We ran PBEsol on Zn₆Se₃TeS₂ (space group P2) and found that its V/N is 20.0 Å^3/atom.

We ran r2SCAN on Cd₃Hg₃STe₅ (space group Pmmm) (pressure: 6 GPa) and found that its V/N is 24.7 Å^3/atom.

We ran rev-vdW-DF2 on ordered W₀.₅Mo₀.₅Se₂ (space group P6̄m2) (under biaxial strain of -1.2% in the (0001) plane) and found that its V/N is 20.2 Å^3/atom.

When InC₆ (space group P6/mmm) is calculated with PET-OMat-S (machine-learned potential), the V/N is 17.2 Å^3/atom.

We ran PBEsol on Zr6CoAlSb (space group P-62m) and found that its V/N is 20.1 Å^3/atom.

When SnCuAgSe₃ (space group Cm) is calculated with PBE+D3, the V/N is 25.5 Å^3/atom.

When manganese sulfide (space group Cmc2₁) is calculated with SevenNet-0 (machine-learned potential) (remark: doubtful), the V/N is 22.6 Å^3/atom. In the lab, MnS (F-43m) shows a volume of 21.95 Å³/atom (diffraction).

We ran PBEsol on CoFeS₂ (space group Imm2) and found that its V/N is 11.8 Å^3/atom.

When Mo₂WTa₃ (space group Amm2) (under uniaxial strain of -1.5% in the [010] direction) is calculated with EAM (force field), the V/N is 16.6 Å^3/atom.

When NbZrHf₄N₆ (space group P3m1) (under biaxial strain of +3% in the (0001) plane) is calculated with PET-OMat-S (machine-learned potential), the V/N is 12.0 Å^3/atom.

We ran MACE-MPA-0 (machine-learned potential) on Ir₃NdB₂ (space group P6/mmm) (under uniaxial strain of +2.4% in the [112̄0] direction) and found that its V/N is 14.0 Å^3/atom.

We ran PBEsol on Tl2ClBr (space group Fd-3m) and found that its V/N is 33.2 Å^3/atom.

When SrPbTi2O6 (space group P4/mmm) is calculated with PET-MAD-S 1.6 (machine-learned potential), the V/N is 12.0 Å^3/atom.

When Ag₂TlI₃ (space group Cmcm) is calculated with SevenNet-0 (machine-learned potential), the V/N is 40.0 Å^3/atom.

We ran LDA on nickel and found that its V/N is 10.1 Å^3/atom. As measured, it has a volume of 10.94 Å³/atom (diffraction).

We ran PBEsol on Sc₄Te₂Se (space group R3̄m) and found that its V/N is 23.5 Å^3/atom.